Computed values

hexagonal NbSi2 was studied in PBE+rVV10L, where its V/N equals 14.7 A^3/atom. In the lab, it shows a volume of 14.60 Å³/atom (diffraction).
A 2D sheet of S2Ta was studied in PBE, where its DOS within ~0.2 eV of EF equals 0.734 states/eV per atom.
Within PBE+U, cubic F6FeRb3 (space group No. 225) is found to have a lattice parameter a of 9.243 angstrom. When it is measured, a = 8.88 Å (cubic).
tetragonal GeTiY (space group No. 129) (+2.4% (001) biaxial strain) was studied in PBEsol, where its lattice parameter a equals 4.108 angstrom, its cell length c equals 7.467 angstrom, its density equals 5.520 g/cc, its mean nearest-neighbour (NN) spacing equals 2.825 angstrom, its shortest Ge–X distance (X in the first shell) equals 2.736 angstrom and its distance from Ge to its farthest first-shell neighbor equals 3.096 angstrom. Measurements on unstrained GeTiY (P4/nmm) find a = 4.049, c = 7.63 Å (diffraction).
trigonal AsGa6N5 (space group No. 156) was studied in MACE-MPA-0 (machine-learned potential), where its formation energy per atom equals -0.35 eV atom⁻¹.
Within PBE, hexagonal INNa4 (space group No. 187) is found to have a density of 2.517 g/cc, a mean nearest-neighbour (NN) spacing of 2.740 angstrom, a lattice parameter a of 4.730 angstrom, a cell length c of 7.929 angstrom and an average nearest-neighbor distance at the 3-coordinate I site of 2.731 angstrom.
Within PBE0, trigonal Hf2S4Se2Zr (space group No. 156) (-1% (0001) biaxial strain) is found to have a calculated E_gap of 1.63 eV.
Within PBE, hexagonal AsNiPd (space group No. 189) (uniaxially strained by +3.6% along [11-20]) is found to have an avg. transverse strain εT of -1.380 %.
monoclinic LaO6Sc2Y (space group No. 6) was studied in PBEsol (remark: doubtful), where its direction-averaged hole mass mh (harmonic mean) equals 2.263 m₀.
Within GW (G0W0@LDA), InGaP2 (space group P3m1) (+1.6% biaxial strain in the (0001) plane, other dimensions held) is found to have a calculated E_gap of 0.84 eV. As measured, unstrained InGaP2 (alloy, F-43m) has a band gap of 1.9 eV (295 K).
Within LDA, hexagonal HfZr (space group No. 187) (+2% biaxial strain in (0001), no Poisson relaxation) is found to have a DOS within ~0.2 eV of EF of 0.910 states/eV per atom, an average band velocity magnitude at EF of 3.035 10⁵ m/s, an E_strain of 13.62 meV atom⁻¹ and an average of the two in-plane principal stresses (tension taken as positive) of 4.882 GPa.
Within PBE+D3(BJ), trigonal Nb2Pt3SSe9 (space group No. 156) is found to have a formation energy per atom of -0.54 eV atom⁻¹.
Nb2AsP (space group Imm2) (-1% uniaxial strain along [001]) was studied in SevenNet-0 (machine-learned potential), where its V/N equals 17.0 A^3/atom.
tetragonal Ge2IrNiPd2 (space group No. 115) (uniaxially strained by +0.8% along [001]) was studied in PBE, where its lattice parameter a equals 3.716 angstrom, its cell length c equals 6.481 angstrom, its density equals 11.30 g/cc, its mean nearest-neighbour (NN) spacing equals 2.460 angstrom, its shortest Ge–X distance (X in the first shell) equals 2.457 angstrom and its distance from Ge to its farthest first-shell neighbor equals 2.747 angstrom.
cubic CGaW3 (space group No. 221) was studied in PBEsol, where its density equals 15.05 g/cc, its mean nearest-neighbour (NN) spacing equals 2.230 angstrom, its lattice parameter a equals 4.119 angstrom and its average nearest-neighbor distance at the 2-coordinate W site equals 2.059 angstrom.
Pb2SSe (space group Amm2) was studied in LDA, where its direction-averaged hole mass mh (harmonic mean) equals 0.206 m₀.
Within PET-OMat-S (machine-learned potential), trigonal SSeZn2 (space group No. 156) is found to have a V/N of 21.9 A^3/atom.
ScInN2 (space group R-3m) was studied in MACE-MPA-0+D3(BJ) (machine-learned potential), where its V/N equals 11.8 A^3/atom.
orthorhombic AlAs2Ga (space group No. 46) was studied in PBEsol, where its V/N equals 22.8 A^3/atom.
Within PBE, monoclinic La3LuO6 (space group No. 6) (sheared by +5.4% between the [001] and [010] axes) (remark: doubtful) is found to have an effective mass of electrons of 1.75 m₀.
Within PBEsol, monoclinic HfSi8Ti7 (space group No. 6) (-3% (001) biaxial strain) is found to have a V/N of 14.4 A^3/atom.
Within HSE06@PBE, rutile GeO2 (space group P42/mnm) (+1% biaxial strain in the (001) plane) is found to have a calculated E_gap of 2.88 eV. Measurements on unstrained GeO2 (rutile, P42/mnm) find an optical gap of 5.35 eV (direct-allowed transition).
NiAs-type CrSb (ferromagnetic (0001) planes stacked antiferromagnetically) was studied in PBEsol, where its V/N equals 19.2 A^3/atom. Measurements on CrSb (P63/mmc) find a volume of 19.88 Å³/atom (diffraction).
Within r2SCAN, cubic BHf is found to have a V/N of 14.0 A^3/atom.
tetragonal AsNbO5 (space group No. 129) (lattice fixed to that of NbPO5) was studied in r2SCAN, where its calculated E_gap equals 3.94 eV.
monoclinic MgO4Zn3 (space group No. 8) (-3% (100) biaxial strain) was studied in PBE, where its V/N equals 11.9 A^3/atom.
Within MACE-MPA-0 (machine-learned potential), cubic AuO2 (space group No. 225) is found to have a Hill shear modulus of 59.92 GPa, a Young's modulus (Voigt–Reuss–Hill average) of 164.5 GPa, a relative energy vs. the Fd-3m polymorph of 154.9 meV atom⁻¹, an isotropic Poisson ratio (VRH) of 0.372, a longitudinal sound velocity vl (polycrystalline) of 4.984 km/s and a shear sound speed (polycrystalline) of 2.249 km/s.
tetragonal O6SnSr2Ti (space group No. 87) (at 2 GPa) was studied in HSE06, where its calculated direct gap Eg,dir equals 4.595 eV.
A 2D sheet of Nb2S6Ta (lattice fixed to that of TaNb2Se6) was studied in PBE, where its mean nearest-neighbour (NN) spacing equals 2.473 angstrom, its distance between the outermost atomic planes equals 3.135 angstrom and its average nearest-neighbor distance at the 3-coordinate S site equals 2.510 angstrom.
rhombohedral LuSe2Tl (space group No. 166) was studied in PBEsol, where its lowest optical-branch frequency at the BZ center (negative for an imaginary mode) equals 43.13 1/cm.
Within LDA, monoclinic Hg3Se8Zn5 (space group No. 6) (-1% (001) biaxial strain) is found to have a V/N of 23.8 A^3/atom.
Within PET-MAD-S 1.6 (machine-learned potential), CsPbBr2Cl (space group P4/mmm) (-1% biaxial strain in the (110) plane) is found to have a V/N of 39.7 A^3/atom.